Simulation summary

PBEsol predicts that Ba2O6SnTi in Fm-3m, #225 ([001] axis strained uniaxially by +1%) has a volume of 13.4 Å³/atom. SevenNet-0 (machine-learned potential) gives MoN in P63/mmc, #194 ([0001] axis strained uniaxially by +0.8%) a volume of 10.3 Å³/atom. Experiment gives unstrained MoN (P63mc) a volume of 10.01 Å³/atom (diffraction). SevenNet-0 (machine-learned potential) gives HfZrN2 in P4/mmm (at 9 GPa) a volume of 11.6 Å³/atom. PBE gives Nb8C5 in R-3m a volume of 13.4 Å³/atom. PBEsol gives CaPbTi2O6 in P4mm a volume of 12.0 Å³/atom. PBEsol gives ReW in Cmmm, #65 a volume of 15.2 Å³/atom. PET-OMAD-S (machine-learned potential) predicts that Mg2SSe in P-4m2 has a volume of 24.3 Å³/atom. optB88-vdW gives ordered SnS1.5Se0.5 in P3m1, #156 ((0001) biaxial strain, ε = +1%) a volume of 24.9 Å³/atom.